## BaSr2Au6 (space group P6/mmm)
GGA-PBEsol results
elastic stiffness coefficient c44: 23.41 GPa
Poisson's ratio (Voigt–Reuss–Hill average): 0.344
polycrystalline P-wave velocity: 2.792 km/s
transverse wave speed cT in a polycrystalline solid: 1.360 km/s
Debye temperature from elastic wave velocities: 154.9 K

## cubic silver orthomolybdate
GGA-PBEsol results
cell volume per atom: 14.0 Å³/atom
observed: volume 14.45 Å³/atom (298 K, diffraction)

## KZnP, thin (112̄0)-oriented layer, about 8 Å thick, with Cs for the outermost K
HSE results
calculated minimum direct band gap: 1.962 eV

## RuRh3 (space group I4/mmm)
GGA-PBEsol results
Debye temperature from elastic wave velocities: 539.2 K
observed: Rh0.75Ru0.25 (alloy, Fm-3m): Debye temperature 396.9 K (calorimetric, from 1.4 to 4.2 K data, low-temperature specific heat)

## cobalt yellow (K₃CoN₆O₁₂)
r²SCAN results
calculated largest gap near EF: 3.134 eV
calculated E_LUMO − E_HOMO: 3.134 eV

## Cd₂ZnS₃ (space group Pmn2₁), (100)-oriented surface, 8.0 Å film
HSE results
average nearest-neighbor distance ⟨dNN⟩: 2.393 angstrom
film thickness measured between the outermost atomic centers: 6.600 angstrom
minimum nearest-neighbour distance: 2.271 angstrom

## tetragonal yttrium orthoniobate (space group I4₁/a), (101)-oriented surface, 14.0 Å film
r²SCAN results
IP: 5.73 eV

## Zn4SSe3 (space group Cm), neutral Se vacancy (site 2 of 3), 32-atom cell, from the pure elements
r²SCAN results
formation energy E_f: 3.77 eV

## Pd₃AuTe₈ (space group C2/m), neutral antisite Te on the Pd sublattice (Te_Pd) (site 1 of 2), 36-atom cell, from the pure elements
HSE results
remark: doubtful: it includes the strain energy of another functional's geometry
formation energy E_f: 1.78 eV

## Au4In4Sn3Sb (space group P1), neutral Au vacancy (next to 5 In and 3 Sn), 36-atom cell, from the pure elements
HSE results
remark: doubtful: it includes the strain energy of another functional's geometry
formation energy E_f: 1.00 eV

## InAl₃B₂P₆ (space group P1), neutral missing P atom (v_P) (site 1 of 6), 24-atom cell
HSE results
calculated E_LUMO − E_HOMO: 0.000 eV

## Ti₁₀Al₃Sb₃ (space group P6̄2m), neutral missing Sb atom (v_Sb), 32-atom cell
r²SCAN results
mean radial displacement of the defect's first coordination shell (positive outward): -0.080 angstrom
maximum host-atom displacement Δr_max: 0.209 angstrom

## NbRu₂Al (space group P4/mmm), (110)-oriented surface, 4.4 Å film
r²SCAN+rVV10 results
vacuum work function: 4.69 eV

## Ru₂Rh₃Pt₄ (space group C2/m)
PET-MAD-S 1.6 (machine-learned potential) results
E_form: -0.03 eV per atom

## antifluorite Li₆CoO₄, Na substitutional on Li (Na_Li) (site 2 of 2), 1 in 24
PBEsol+DMFT results
maximum PM-phase persistent d-shell moment: 2.851 Bohr magnetons
largest unscreened (instantaneous) d-shell local moment: 2.877 Bohr magnetons

## Pb₄SnSe₂Te₃ (space group I4mm), (100)-oriented surface, 4.4 Å film
GGA-PBEsol results
IP: 4.64 eV

## calcium fluorotitanate (space group Fm3̄m), (001)-oriented surface, 8.2 Å film
HISS results
IP: 12.10 eV

## Y₃AlO₆ (space group R3̄), neutral antisite Al on the Y sublattice (Al_Y), 40-atom cell, from the pure elements
DFT-LDA results
remark: doubtful: it includes the strain energy of another functional's geometry
formation energy E_f: 3.34 eV

## ordered Sr₀.₇₅Ca₀.₂₅O (space group Pm3̄m)
r²SCAN results
harmonic average of the effective mass of holes over crystal directions: 0.907 m0
shear modulus (VRH average): 63.84 GPa
isotropic Young's modulus in the Voigt–Reuss–Hill (VRH) scheme: 157.4 GPa
elastic stiffness coefficient c11: 194.0 GPa
elastic stiffness coefficient c12: 50.13 GPa
elastic stiffness coefficient c44: 58.94 GPa

## BiSbSe₂Te (space group R3m), 2D sheet, 2 layers
r²SCAN+D3(BJ) results
effective mass of electrons: 0.11 m0

## Au2InAl3 (space group P-4m2), Ge substituting for In, 1 in 4
HSE results
density of states within about 0.4 eV of the Fermi energy: 0.246 states/eV per atom

## VRu2Ga (space group Fm-3m), Mn substituting for Ru, 1 in 16
r²SCAN+rVV10 results
substitutional energy: 0.90 eV

## TaCo₂Ga (space group Fm3̄m), Zr substitutional on Ta (Zr_Ta), 1 in 8
PBEsol+DMFT results
maximum PM-phase persistent d-shell moment: 0.497 Bohr magnetons
largest unscreened (instantaneous) d-shell local moment: 1.458 Bohr magnetons

## Hf₂MoPd (space group Fm3̄m), neutral antisite Hf on the Mo sublattice (Hf_Mo), 32-atom cell
HSE results
density of states within about 0.4 eV of the Fermi energy: 0.471 states/eV per atom